Calculations on Rh2Ge in #189 (lattice fixed to that of Pd2Ge) with DFT (LDA) yield a DOS within ~0.2 eV of E_F of 1.181 states/eV per atom.

Calculations on Ti6CoSe2 in #189 with DFT-PBEsol yield a DOS within ~0.2 eV of E_F of 0.705 states/eV per atom, an isotropic shear modulus μ (Hill approximation) of 82.36 GPa, a modulus of elasticity (Hill average) of 208.9 GPa, an elastic constant C11 of 258.2 GPa, an elastic constant C12 of 103.6 GPa and an elastic constant C13 of 96.81 GPa.

Calculations on V4NiPd in #65 (-3% equibiaxial strain in (001)) with r²SCAN+rVV10 yield a DOS within ~0.2 eV of E_F of 0.983 states/eV per atom, a strain energy of 10.49 meV atom⁻¹ and a mean biaxial stress (tension positive) of -3.945 GPa.

With DFT (LDA), we obtain for ReRhCoSi in #216 a DOS within ~0.2 eV of E_F of 1.546 states/eV per atom, a mean Fermi velocity ⟨v_F⟩ of 2.003 10⁵ m/s, a DOS spin polarization near E_F of -37.45 % and a largest local spin magnetic moment μ_spin of 0.994 μ_B.

With HSE12s+SOC, we obtain for MoAl in #129 a DOS within ~0.2 eV of E_F of 0.368 states/eV per atom and a mean Fermi velocity ⟨v_F⟩ of 5.714 10⁵ m/s.

Calculations on Mo3PtGeSi3 in #99 (lattice fixed to that of Ru3PtGeSi3) with DFT-HSE06 yield a DOS within ~0.2 eV of E_F of 0.478 states/eV per atom.

Calculations on iron digermanide in #140 ((110)-plane biaxial strain: +2.4%, cell clamped out of plane) with LAK yield a DOS within ~0.2 eV of E_F of 0.326 states/eV per atom, a DOS spin polarization near E_F of 19.16 % and a largest local spin magnetic moment μ_spin of 2.423 μ_B. In the lab, unstrained FeGe2 (I4/mcm) shows an ordered moment of 1 μB (for Fe, 4.2 K, approximate).

With DFT-r2SCAN, we obtain for NbCu3 in P4/mmm a DOS within ~0.2 eV of E_F of 0.494 states/eV per atom, a mean Fermi velocity ⟨v_F⟩ of 5.602 10⁵ m/s, an isotropically averaged Drude plasma energy of 6.301 eV, a free-carrier plasma energy in the ab plane of 7.145 eV, an unscreened plasma frequency along c of 4.123 eV and a ρ_0λ averaged over transport directions of 8.644 10⁻¹⁶ Ω m².

With DFT-PBEsol, we obtain for TaMoRh6 in P-6m2 a DOS within ~0.2 eV of E_F of 0.704 states/eV per atom, an isotropic shear modulus μ (Hill approximation) of 155.1 GPa, a modulus of elasticity (Hill average) of 396.7 GPa, an elastic constant C11 of 516.3 GPa, an elastic constant C12 of 187.9 GPa and an elastic constant C13 of 180.4 GPa.

With DFT-HSE06, we obtain for Hf3Se2 in #139 a DOS within ~0.2 eV of E_F of 0.249 states/eV per atom.

With DFT-r2SCAN, we obtain for TiPtPd2 in #123 (lattice fixed to that of HfPtPd2) (remark: doubtful: the average over energy may be far from the value at the Fermi level itself, and can even change the other way) a DOS within ~0.2 eV of E_F of 0.433 states/eV per atom and a mean Fermi velocity ⟨v_F⟩ of 2.360 10⁵ m/s.

Calculations on BaMn2Sb2 in #139 (+2% [100] uniaxial strain) with vdW-DF-C09 (remark: not the ground state) yield a DOS within ~0.2 eV of E_F of 0.851 states/eV per atom, a DOS spin polarization near E_F of -43.03 % and a largest local spin magnetic moment μ_spin of 3.443 μ_B. As measured, unstrained BaMn2Sb2 (tetragonal ThCr2Si2-type, I4/mmm) has an ordered moment of 3.83 μB (single crystal, for Mn, 6 K, single-crystal neutron diffraction).

With SCAN+rVV10, we obtain for NbAl in #11 a DOS within ~0.2 eV of E_F of 0.498 states/eV per atom and a mean Fermi velocity ⟨v_F⟩ of 4.471 10⁵ m/s.

Calculations on NiAuTe in #216 with WC yield a DOS within ~0.2 eV of E_F of 0.508 states/eV per atom and a mean Fermi velocity ⟨v_F⟩ of 6.288 10⁵ m/s.

Calculations on Co4N in Pm-3m (+2.4% biaxial strain in the (001) plane) with r²SCAN+SOC yield a DOS within ~0.2 eV of E_F of 0.946 states/eV per atom, a largest local spin magnetic moment μ_spin of 2.099 μ_B and a highest atom-resolved orbital moment m_L in absolute value of 0.080 μ_B. In the lab, Co4N (Pm-3m) shows an ordered moment of 1.48 μB (film, for Co, 300 K, XMCD).

With WC, we obtain for AgGeP in R3m a DOS within ~0.2 eV of E_F of 0.327 states/eV per atom and a mean Fermi velocity ⟨v_F⟩ of 6.405 10⁵ m/s.